Calculated properties

Compound & Symmetry & System & experiment & Method & Result \\
\hline
Ta$_4$MoC$_5$ & R$\bar{3}$m & - & - & PBEsol & lattice parameter a 3.126 Å; cell length c 38.19 Å; density 13.56 g/cm^3; ⟨d$_{NN}$⟩ 2.205 Å; min. Ta–1NN distance 2.202 Å; longest Ta–X distance (X = first-shell neighbor) 2.222 Å \\
CdZnS$_2$ & P3m1 & under biaxial strain of +1.2% in the (0001) plane & - & PBE & lattice parameter a 4.050 Å; cell length c 6.562 Å; density 4.309 g/cm^3; ⟨d$_{NN}$⟩ 2.419 Å; min. Zn–1NN distance 2.354 Å; longest Zn–X distance (X = first-shell neighbor) 2.439 Å \\
MnCoPdNi & Pmm2 & +1.5% biaxial strain in the (100) plane & - & PBEsol & lattice parameter a 2.611 Å; lattice parameter b 3.613 Å; cell length c 5.281 Å; density 9.301 g/cm^3; ⟨d$_{NN}$⟩ 2.486 Å; min. Ni–1NN distance 2.506 Å \\
Tb$_4$V$_2$C & Fd$\bar{3}$m & - & - & PBE & lattice parameter a 13.66 Å \\
Ta$_2$W$_2$S$_5$Se$_3$ & Cm & under biaxial strain of +3% in the (100) plane & - & PBE+D3(BJ) & lattice parameter a 25.02 Å; lattice parameter b 3.379 Å; cell length c 5.851 Å; density 7.776 g/cm^3; ⟨d$_{NN}$⟩ 2.472 Å; min. Ta–1NN distance 2.465 Å \\
SnSiO$_4$ & C2 & - & - & LDA & lattice parameter a 5.164 Å; lattice parameter b 9.246 Å; cell length c 8.696 Å; density 3.372 g/cm^3; ⟨d$_{NN}$⟩ 1.690 Å; lattice parameter β (conventional cell) 90.26 ° \\
CuMg$_4$As$_3$ & P$\bar{6}$m2 & - & - & PBEsol & lattice parameter a 4.386 Å; cell length c 10.11 Å; density 3.802 g/cm^3; ⟨d$_{NN}$⟩ 2.644 Å \\
Gd3Ag2As3 & P63/mmc & - & - & PBE+U & lattice parameter a 4.372 Å; cell length c 22.47 Å \\
FeNiO3 & R-3 & - & - & PBE & lattice parameter a 4.862 Å; cell length c 13.41 Å; density 5.900 g/cm^3; ⟨d$_{NN}$⟩ 1.891 Å; min. Fe–1NN distance 1.876 Å; longest Fe–X distance (X = first-shell neighbor) 1.932 Å \\
CdZn3S2Te2 & P-4m2 & +1.6% biaxial strain in the (001) plane & - & PBE & lattice parameter a 4.254 Å; cell length c 11.61 Å; density 4.962 g/cm^3; ⟨d$_{NN}$⟩ 2.537 Å; min. S–1NN distance 2.433 Å; longest S–X distance (X = first-shell neighbor) 2.447 Å \\
AlB$_3$N$_4$ & P$\bar{6}$m2 & - & - & PBE+D3(BJ) & lattice parameter a 2.705 Å; cell length c 13.55 Å; density 2.233 g/cm^3; ⟨d$_{NN}$⟩ 1.562 Å \\
HfMo$_2$N$_3$ & P$\bar{6}$m2 & - & - & r2SCAN & lattice parameter a 2.932 Å; cell length c 17.09 Å; density 10.76 g/cm^3; ⟨d$_{NN}$⟩ 2.208 Å; min. N–1NN distance 2.192 Å; longest N–X distance (X = first-shell neighbor) 2.245 Å \\
BaSmNi2O5 & P4/mmm & - & - & PBE+U & lattice parameter a 3.929 Å; cell length c 7.681 Å \\
NbMo & Cmm2 & -1% biaxial strain in the (001) plane & - & r2SCAN & lattice parameter a 3.182 Å; lattice parameter b 4.537 Å; cell length c 13.75 Å; density 9.477 g/cm^3; ⟨d$_{NN}$⟩ 2.744 Å; min. Mo–1NN distance 2.691 Å \\
Zr2N2ClBr & Pmm2 & +0.8% biaxial strain in the (001) plane & - & PBE+D3(BJ) & lattice parameter a 3.594 Å; lattice parameter b 4.149 Å; cell length c 8.307 Å; density 4.368 g/cm^3; ⟨d$_{NN}$⟩ 2.330 Å; min. N–1NN distance 2.151 Å \\
CuAsSe2 & R3m & - & CuAsSe2 (R3m): a = 4.05, c = 19.72 Å (film, electron diffraction) & PBEsol & lattice parameter a 4.322 Å; cell length c 17.12 Å; density 5.331 g/cm^3; ⟨d$_{NN}$⟩ 2.396 Å; minimum Cu–neighbor distance d$_{min}$ 2.404 Å \\
In$_3$AlSb$_4$ & Cm & under biaxial strain of +3% in the (010) plane & - & r2SCAN & lattice parameter a 30.82 Å; lattice parameter b 4.498 Å; cell length c 8.139 Å; density 5.073 g/cm^3; ⟨d$_{NN}$⟩ 2.797 Å; min. Sb–1NN distance 2.741 Å \\
Zr$_3$S$_4$ & Cmmm & - & - & PBE & lattice parameter a 7.373 Å; lattice parameter b 10.20 Å; cell length c 3.665 Å; density 4.844 g/cm^3; ⟨d$_{NN}$⟩ 2.575 Å; min. Zr–1NN distance 2.549 Å \\
Co$_5$Cu & P$\bar{3}$m1 & under biaxial strain of +1.6% in the (0001) plane & - & PBE & lattice parameter a 2.533 Å; cell length c 12.21 Å; density 8.766 g/cm^3; ⟨d$_{NN}$⟩ 2.473 Å; min. Cu–1NN distance 2.533 Å; longest Cu–X distance (X = first-shell neighbor) 2.573 Å \\
RbAlVO4 & Cm & - & - & PBE+U & lattice parameter a 11.08 Å; lattice parameter b 9.085 Å; cell length c 5.580 Å; lattice parameter β (conventional cell) 118.0 ° \\
trigonal Se & P3221 & -3.6% biaxial strain in the (0001) plane & unstrained Se (trigonal A8, P3121): a = 4.364, c = 4.959 Å (298 K); unstrained Se (α, blue, hexagonal, P3121): density = 4.79 g/cm³ (293 K) & PBE+D3(BJ) & lattice parameter a 3.915 Å; cell length c 5.242 Å; density 5.655 g/cm^3; ⟨d$_{NN}$⟩ 2.464 Å; min. Se–1NN distance 2.464 Å; longest Se–X distance (X = first-shell neighbor) 2.464 Å \\
Ti$_2$ZrMoC$_4$ & C2/m & under biaxial strain of +0.75% in the (001) plane & - & r2SCAN & lattice parameter a 10.45 Å; lattice parameter b 3.159 Å; cell length c 5.412 Å; density 6.249 g/cm^3; ⟨d$_{NN}$⟩ 2.182 Å; min. C–1NN distance 2.147 Å \\
Cu$_4$GaAl$_7$ & R3m & - & - & PBEsol & lattice parameter a 4.049 Å; cell length c 39.68 Å; density 4.534 g/cm^3; ⟨d$_{NN}$⟩ 2.478 Å \\
In$_3$AlAs$_4$ & P1 & 42% unlike-species pairs, Cm ordering & - & r2SCAN & lattice parameter a 4.238 Å; lattice parameter b 7.342 Å; cell length c 7.347 Å; density 5.170 g/cm^3; ⟨d$_{NN}$⟩ 2.547 Å \\
FeCoNi$_2$ & Pmm2 & under biaxial strain of -2% in the (001) plane & - & PBEsol & lattice parameter a 3.412 Å; lattice parameter b 3.421 Å; cell length c 7.125 Å; density 9.271 g/cm^3; ⟨d$_{NN}$⟩ 2.416 Å; min. Co–1NN distance 2.416 Å \\
Ta$_3$W$_2$Pt$_5$ & P4/mmm & - & - & PBEsol & lattice parameter a 2.758 Å; cell length c 20.40 Å; density 20.17 g/cm^3; ⟨d$_{NN}$⟩ 2.758 Å; min. Pt–1NN distance 2.758 Å; longest Pt–X distance (X = first-shell neighbor) 2.852 Å \\
Zr$_2$TiNiSi$_4$ & Pm & - & - & PBE & lattice parameter a 5.191 Å; lattice parameter b 3.758 Å; cell length c 6.458 Å; density 5.329 g/cm^3; ⟨d$_{NN}$⟩ 2.506 Å; lattice parameter β (conventional cell) 96.93 ° \\
Tb4Mn7Si6 & Im-3m & - & - & PBE & lattice parameter a 8.281 Å \\
Nb$_2$ZrO$_6$ & Immm & under biaxial strain of -0.75% in the (001) plane & - & PBE & lattice parameter a 3.541 Å; lattice parameter b 4.974 Å; cell length c 10.74 Å; density 6.548 g/cm^3; ⟨d$_{NN}$⟩ 2.163 Å; min. O–1NN distance 2.156 Å \\
MnSe & F-43m & spins ferromagnetic & MnSe (cubic, Fm-3m): density = 5.35 g/cm³; MnSe (β, zinc blende, F-43m): a = 5.88 Å & LDA & lattice parameter a 5.611 Å; density 5.035 g/cm^3; ⟨d$_{NN}$⟩ 2.430 Å \\
Sn$_5$Si$_7$ & Cm & - & - & r2SCAN & lattice parameter a 18.24 Å; lattice parameter b 4.158 Å; cell length c 8.373 Å; density 4.246 g/cm^3; ⟨d$_{NN}$⟩ 2.483 Å; lattice parameter β (conventional cell) 103.2 ° \\
hexagonal tungsten disilicide & P6$_2$22 & under biaxial strain of +1% in the (11$\bar{2}$0) plane & unstrained WSi2 (CrSi2 type (C40), P6222): density = 10.12 g/cm³ (X-ray density); unstrained WSi2 (CrSi2 type, hexagonal, P6222): a = 4.614, c = 6.414 Å (300 K) & r2SCAN & lattice parameter a 4.610 Å; cell length c 6.679 Å; density 9.800 g/cm^3; ⟨d$_{NN}$⟩ 2.583 Å; min. W–1NN distance 2.595 Å; longest W–X distance (X = first-shell neighbor) 2.698 Å \\